- Hf (space group Cmcm, no. 63): PBE density of electronic states g(E) within roughly 0.4 eV on either side of the Fermi level 0.864 states/eV per atom
- TaMoSe4 (space group P-6m2, no. 187), neutral Mo antisite on the Se site (next to 3 Ta), simulation box of 24 atoms: PBE density of electronic states g(E) within roughly 0.4 eV on either side of the Fermi level 0.222 states/eV per atom
- MoW2N3 (space group R32), neutral B interstitial, 24-atom cell: r2SCAN density of electronic states g(E) within roughly 0.4 eV on either side of the Fermi level 0.415 states/eV per atom
- Mg (space group R-3m, no. 166), neutral lattice vacancy (site 2 of 2), simulation box of 27 atoms: PBE density of electronic states g(E) within roughly 0.4 eV on either side of the Fermi level 0.459 states/eV per atom
- W3GeSi5 (space group Fmm2), Al substituting for Si (next to 3 Ge, 2 Si and 5 W), 1 in 15: PBEsol density of electronic states g(E) within roughly 0.4 eV on either side of the Fermi level 0.179 states/eV per atom
- ordered Sn0.5Ge0.5 (space group P3m1, no. 156), substitutional Sb on the Sn site (next to 4 Sn), 1 of 12 replaced: PBEsol density of electronic states g(E) within roughly 0.4 eV on either side of the Fermi level 0.173 states/eV per atom
- SrAl4 (space group I4/mmm, no. 139), substitutional Ge on the Al site (5-fold site), with 12.5% germanium: LDA density of electronic states g(E) within roughly 0.4 eV on either side of the Fermi level 0.355 states/eV per atom
- CuAl7 (space group C2/m, no. 12): PBEsol density of electronic states g(E) within roughly 0.4 eV on either side of the Fermi level 0.375 states/eV per atom
- Ti2PtNiSi2 (space group Pmn21): PBEsol density of electronic states g(E) within roughly 0.4 eV on either side of the Fermi level 0.476 states/eV per atom
- WVS4 (space group C2/m): PBE+rVV10L density of electronic states g(E) within roughly 0.4 eV on either side of the Fermi level 0.446 states/eV per atom
- B2 FeAl: PBE density of electronic states g(E) within roughly 0.4 eV on either side of the Fermi level 1.090 states/eV per atom, spin polarisation near the Fermi level -66.01 %, maximum atom-resolved spin moment 0.725 μB; vs measured: ordered moment 0 μB (for Fe)
- Sn2CuAu (space group P-3m1, no. 164): PBE density of electronic states g(E) within roughly 0.4 eV on either side of the Fermi level 0.378 states/eV per atom
- Ge2SiC (space group P-4m2, no. 115), substitutional Sb on the Si site, 1 of 8 replaced: GFN1-xTB (tight binding) density of electronic states g(E) within roughly 0.4 eV on either side of the Fermi level 0.161 states/eV per atom
- ordered Ta0.5Nb0.5Ru3 (space group P4/mmm, no. 123), neutral missing Ru atom (next to 4 Nb and 8 Ru), simulation box of 32 atoms: MS2 density of electronic states g(E) within roughly 0.4 eV on either side of the Fermi level 1.043 states/eV per atom
- HfMoCO (space group P3m1, no. 156): r2SCAN density of electronic states g(E) within roughly 0.4 eV on either side of the Fermi level 0.378 states/eV per atom
- ScNi2 (space group Fd-3m): LDA density of electronic states g(E) within roughly 0.4 eV on either side of the Fermi level 0.824 states/eV per atom